Calculated properties

## (11-20)-oriented Nb2Fe3Al surface [P6_3/mmc]
r²SCAN results
WF: 4.18 eV

## Ho5BeS4 [I4/m]
r²SCAN+rVV10 results
bulk modulus B_0: 93 GPa

## (3 1 0)-oriented Sc3TlN surface [Pm-3m]
r²SCAN+rVV10 results
γ_surf: 1.94 J/m^2

## (10-11)-oriented Ba3ZnSb2O9 surface [P6_3/mmc]
r²SCAN results
remark: perhaps lowered by a distortion
γ_surf: 1.04 J/m^2

## Ba3GaAs3 [Cmce]
r²SCAN+rVV10 results
average volume per atom: 32.4 Å³ per atom
experiment: Ba3GaAs3 (Pnma): volume = 32.41 Å³/atom (200 K, diffraction)

## KLiF2 [P4/nmm]
r²SCAN+rVV10 results
E_f: -3.08 eV/atom

## Zr2MoIn [P4/mmm]
r²SCAN results
bulk modulus B_0: 123 GPa

## La2Au5Ge3 [P4mm], (113) surface
r²SCAN results
γ_surf: 0.93 J/m^2

## YTa7O19 [P-6c2]
HSE results
calculated energy gap: 4.84 eV

## Tb4Ir7Ge6 [Im-3m]
r²SCAN results
E_f: -0.95 eV/atom

## Tl2TiTeO6 [R3]
r²SCAN+rVV10 results
average volume per atom: 16.6 Å³ per atom

## PdAsSe [P2_13]
r²SCAN results
E_f: -0.38 eV/atom